compound & space group & system & functional & atomic volume [Å^3/atom] & experiment \\
\hline
Ti$_4$C$_3$ & C2/m & - & DFT-r2SCAN & 12 & - \\
IrGaSi6 & R-3m & - & DFT-r2SCAN & 19 & - \\
Rb2LiCu5Se6 & P-4m2 & - & DFT-r2SCAN & 23 & - \\
C15 Laves phase BaPd2 & Fd-3m & - & r²SCAN+rVV10 & 21 & - \\
ScAlN$_2$ & Pna2$_1$ & - & DFT-r2SCAN & 12 & - \\
RbNb6S8 & P-6 & - & DFT-r2SCAN & 19 & - \\
ScHf$_4$N$_4$ & I4/m & - & DFT-r2SCAN & 13 & - \\
SrNbO$_3$ & Imma & - & DFT-r2SCAN & 13 & SrNbO3 (Pnma): volume 13.07 Å³/atom (diffraction) \\
CsSi$_8$H & P2$_1$/m & - & DFT-r2SCAN & 21 & - \\
RbK3Mg2Sb2 & P4mm & - & DFT-r2SCAN & 42 & - \\
ZnSi$_6$C$_6$ & P$\bar{3}$m1 & without spin polarization & DFT-HSE06 & 11 & - \\
TlTaO$_3$ & P2$_1$/c & - & DFT-r2SCAN & 17 & - \\
MgHgSn$_2$P$_4$ & I$\bar{4}$2m & - & r²SCAN+rVV10 & 25 & - \\
K$_2$BiTi$_2$NbO$_9$ & Pmm2 & - & DFT-r2SCAN & 13 & - \\
ScIn6Se2S6 & Fm-3m & - & DFT-r2SCAN & 23 & - \\
Li$_2$ZnTiO$_4$ & C2/m & without spin polarization & r²SCAN+U & 9 & - \\